Simulation summary

Formula	Symmetry	System	experimental value	Theory	Remark	Result
RuW₃CN	C2, monoclinic	-	-	HSE06 hybrid DFT	-	mean atomic volume 12.1 A^3/atom
Zn₂CaSSe₂	I-4m2, tetragonal	-	-	DD-r2SCANH	-	calculated minimum direct energy gap 3.265 eV
TlRb₂NaF₆	R-3, rhombohedral	under biaxial strain of -2.25% in the (0001) plane, other dimensions fixed	-	HSE06 hybrid DFT	-	calculated band-gap energy 5.80 eV
Sn5GeSi4	Imm2	-	-	HSE06 hybrid DFT	-	calculated band-gap energy 0.84 eV
SnCl₂	C2/m, monoclinic	-	SnCl2 (Pnma): band gap 3.9 eV (300 K, diffuse reflectance)	HSE06 hybrid DFT	-	calculated minimum direct energy gap 3.208 eV
TaHfMo2P4	Pmm2	-	-	r2SCAN+SOC	-	formation energy -0.90 eV/atom
ZrAgAu4	F-43m	-	-	HSE06 hybrid DFT	-	formation energy -0.12 eV/atom
LiNaGeF₆	P312, trigonal	-	-	DFT (PBEsol)	-	static dielectric constant κ 5.2
MgZnCaBa	F-43m, cubic	-	-	HSE06 hybrid DFT	-	calculated band-gap energy 0.00 eV
Co₆ZrHfSc₄	I4/mmm, tetragonal	-	-	DFT (PBEsol)	-	bulk modulus K 134 GPa
HfIn₂N₂	R-3m, rhombohedral	-	-	DFT-LDA	-	mean atomic volume 16.5 A^3/atom
PdTaHg	P4/nmm, tetragonal	-	-	r2SCAN meta-GGA	doubtful: the cell is unstable against strain in DFT	stiffness matrix element C11 183.6 GPa; stiffness matrix element C12 99.05 GPa; stiffness matrix element C13 58.46 GPa; stiffness matrix element C33 92.53 GPa; stiffness matrix element C44 -37.26 GPa
Ge4F4I3Br	Cm	-	-	rVV10	-	bulk modulus K 17 GPa
ZnCd₂SeTe₂	I-4m2, tetragonal	-	-	Stillinger-Weber (force field)	without LO-TO splitting	top zone-centre optical mode 266 cm⁻¹
RbCdP	P-6m2	-	-	WC	-	formation energy -0.33 eV/atom
GaSc₃LaN₅	R3m, rhombohedral	-	-	DFT (PBEsol)	without LO-TO splitting	top zone-centre optical mode 608 cm⁻¹
beta-PtO2	Pnnm	-	a = 4.484, b = 4.539, c = 3.136 Å (experimental value quoted from Range et al. 1987, on the paper's own axes); PtO2 (P-3m1): density 10.2 g/cm³	r2SCAN meta-GGA	-	lattice constant a 4.513 Å; lattice constant b 4.547 Å; c 3.157 Å; mass per unit volume 11.64 g/cc; mean nearest-neighbour distance 2.010 Å; mean Pt–neighbor distance (6 nearest neighbors) 2.015 Å
BiLuSrBaO₆	F-43m, cubic	-	-	BLYP+D3	doubtful: the cell and its end members may not have kept one structure	formation energy referenced to the Fm-3m phases of Ba₂LuBiO₆ and Sr₂LuBiO₆ 4.468 meV per atom
In3Al3N2As4	P3m1	-	-	r2SCAN meta-GGA	-	formation energy -0.33 eV/atom
LiCsTeO₄	F-43m, cubic	-	-	r2SCAN+D4	-	static dielectric constant κ 8.4
B2 AlRh	Pm-3m, cubic	under biaxial strain of +2% in the (111) plane, other dimensions fixed	-	DFT-LDA	without LO-TO splitting	top zone-centre optical mode 288 cm⁻¹
Cs5H3F2	C2/m	-2.4% biaxial strain in the (001) plane	-	DFT-LDA	-	E(ε) − E(0) 3.839 meV per atom; mean in-plane normal stress in the tension-positive convention -1.008 GPa
Ga₂InYN₄	I-4, tetragonal	-	-	r2SCAN+D3(BJ)-ATM	-	min. optical phonon freq. at Γ (imag. as negative) 154.5 cm⁻¹; average high-frequency dielectric constant 6.335; zero-frequency electronic refractive index (directional average) 2.517
CuNi₂Ru	P-6m2, hexagonal	under biaxial strain of +1% in the (11-20) plane, other dimensions fixed	-	PET-OMat-S (machine-learned potential)	without LO-TO splitting	top zone-centre optical mode 258 cm⁻¹